Calculated properties

According to MACE-MPA-0+D3(BJ) (machine-learned potential), AlCu2InO4 (No. 164) ([1-100] axis strained uniaxially by +1.2%) has a lowest optical phonon at the zone centre (negative if imaginary) of 44.01 cm⁻¹.
According to PET-OMat-S (machine-learned potential), CdCuO2 (Pmc21) (remark: doubtful: it relaxed to a cell whose proportions differ from the given one's by over 8%) has a lowest optical phonon at the zone centre (negative if imaginary) of 49.67 cm⁻¹.
According to PBEsol, 3C-SiC (F-43m) (+3% biaxial strain in the (111) plane) has a lowest optical phonon at the zone centre (negative if imaginary) of 726.8 cm⁻¹, a mean electronic relative permittivity of 7.224, a long-wavelength refractive index (mean over directions) of 2.688 and a birefringence (extraordinary less ordinary index) of -0.054. Experiment gives unstrained SiC (3C, F-43m) a refractive index of 2.55 (300 K, infrared). Experiment gives unstrained SiC (zincblende, F-43m) an electronic permittivity of 6.48. Experiment gives unstrained SiC (α (4H or 6H)) a size of the birefringence of 0.043 (single crystal, at 589 nm).
According to PET-OMat-S (machine-learned potential), CdGaInO4 (No. 160) (under 7.5 GPa) has a lowest optical phonon at the zone centre (negative if imaginary) of 61.38 cm⁻¹.
According to PBEsol, Al2LaO6Y (No. 155) has a lowest optical phonon at the zone centre (negative if imaginary) of -88.88 cm⁻¹, a mean electronic relative permittivity of 4.527, a long-wavelength refractive index (mean over directions) of 2.128 and a birefringence (extraordinary less ordinary index) of -0.036.
According to PBE, CdO2Zn (No. 156) (+3% equibiaxial strain in (0001)) has a lowest optical phonon at the zone centre (negative if imaginary) of 73.35 cm⁻¹.
According to PBE, an ultrathin sheet of Hf2S3Se (+1.5% in-plane uniaxial strain perpendicular to the shortest lattice vector) has a lowest optical phonon at the zone centre (negative if imaginary) of 50.69 cm⁻¹.
At the r²SCAN level, magnesium germanium nitride (No. 160) (+1.5% equibiaxial strain in (0001)) shows a lowest optical phonon at the zone centre (negative if imaginary) of 157.0 cm⁻¹.
At the PET-OMat-S (machine-learned potential) level, PdPt3 (No. 47) shows a lowest optical phonon at the zone centre (negative if imaginary) of 70.70 cm⁻¹.
According to PBE, Cl2KTl (No. 164) has a lowest optical phonon at the zone centre (negative if imaginary) of 43.84 cm⁻¹.
According to r²SCAN, CdGeTi2O6 (R3) (on the lattice of MgGeTi2O6) has a lowest optical phonon at the zone centre (negative if imaginary) of 102.0 cm⁻¹.
At the PET-OMAD-S (machine-learned potential) level, MoNb (No. 65) (+1.5% [010]/[100] shear strain) shows a lowest optical phonon at the zone centre (negative if imaginary) of 176.2 cm⁻¹.
According to SevenNet-l3i5 (machine-learned potential), Al7As2P4Sb (No. 8) has a lowest optical phonon at the zone centre (negative if imaginary) of 64.06 cm⁻¹.
At the PBEsol level, Mg3S3SeZn (No. 25) shows a lowest optical phonon at the zone centre (negative if imaginary) of 64.49 cm⁻¹, a mean electronic relative permittivity of 4.736 and a long-wavelength refractive index (mean over directions) of 2.176.
At the SevenNet-0 (machine-learned potential) level, Ba2O6PbSn (No. 123) shows a lowest optical phonon at the zone centre (negative if imaginary) of 71.92 cm⁻¹.
At the SevenNet-l3i5 (machine-learned potential) level, HfN3NbZr (No. 107) shows a lowest optical phonon at the zone centre (negative if imaginary) of 102.2 cm⁻¹.
At the PBE level, Al4GaP5 (No. 119) (+1% equibiaxial strain in (001)) shows a lowest optical phonon at the zone centre (negative if imaginary) of 90.74 cm⁻¹, a mean electronic relative permittivity of 8.651 and a long-wavelength refractive index (mean over directions) of 2.941.
According to PBE+D3(BJ), AlGaInP3 (No. 44) has a lowest optical phonon at the zone centre (negative if imaginary) of 76.57 cm⁻¹.
According to PET-OMat-S (machine-learned potential), CPbSiSn (No. 156) has a lowest optical phonon at the zone centre (negative if imaginary) of 19.61 cm⁻¹.
According to PBEsol, BO4V (No. 82) ([110] axis strained uniaxially by -0.8%) has a lowest optical phonon at the zone centre (negative if imaginary) of 84.52 cm⁻¹, a mean electronic relative permittivity of 3.562 and a long-wavelength refractive index (mean over directions) of 1.887.
At the PBEsol level, In2GaAl2P5 (R3m) (+1.2% uniaxial strain along [1-100]) shows a lowest optical phonon at the zone centre (negative if imaginary) of 41.99 cm⁻¹.
At the PBEsol level, CdF4Mg (No. 65) (+1.5% equibiaxial strain in (010)) (remark: doubtful) shows a lowest optical phonon at the zone centre (negative if imaginary) of 47.24 cm⁻¹.
At the PET-OMAD-S (machine-learned potential) level, Sn2ZrGeS4Se4 (C2) shows a lowest optical phonon at the zone centre (negative if imaginary) of 39.68 cm⁻¹.
At the PET-OMAD-S (machine-learned potential) level, La2ScGa9 (P-3m1) shows a lowest optical phonon at the zone centre (negative if imaginary) of 56.16 cm⁻¹.
According to PBEsol, CuPt-ordered AlAs2Ga ([0001] axis strained uniaxially by -1.5%) has a lowest optical phonon at the zone centre (negative if imaginary) of 60.62 cm⁻¹.
According to PET-MAD-S 1.6 (machine-learned potential), MgO3Zn2 (No. 156) (+1.5% equibiaxial strain in (0001)) has a lowest optical phonon at the zone centre (negative if imaginary) of 84.64 cm⁻¹.
According to SevenNet-0 (machine-learned potential), HgS2Zn (No. 115) (uniaxial [100] strain of +1.5%, laterally clamped) has a lowest optical phonon at the zone centre (negative if imaginary) of 51.39 cm⁻¹.
According to PET-MAD-S 1.6 (machine-learned potential), Mo3W4 (No. 42) has a lowest optical phonon at the zone centre (negative if imaginary) of 52.49 cm⁻¹.
According to PET-OMAD-S (machine-learned potential), defect chalcopyrite zinc indium selenide (-2% equibiaxial strain in (001)) has a lowest optical phonon at the zone centre (negative if imaginary) of 63.64 cm⁻¹.
At the PBEsol level, half-Heusler CoMnSb (No. 216) shows a lowest optical phonon at the zone centre (negative if imaginary) of 195.6 cm⁻¹.
According to MACE-MPA-0 (machine-learned potential), moncheite (platinum ditelluride) (-1.5% equibiaxial strain in (10-10)) has a lowest optical phonon at the zone centre (negative if imaginary) of 96.98 cm⁻¹.
According to r²SCAN, AlGaN2 (No. 123) ([110] axis strained uniaxially by -0.5%) has a lowest optical phonon at the zone centre (negative if imaginary) of 230.8 cm⁻¹ and a mean electronic relative permittivity of 5.893. Experiment gives Al0.5Ga0.5N (alloy, P63mc) an electronic permittivity of 4.4 (film, in the basal plane, infrared ellipsometry).